How well do first-principles methods describe KC2HO2N10·H2O (P21/c)?

Volume
- calculated, r2SCAN+rVV10: 11.23 Å³/atom
- calculated, r2SCAN: 11.89 Å³/atom
- experiment: 11.70 Å³/atom (170 K, diffraction)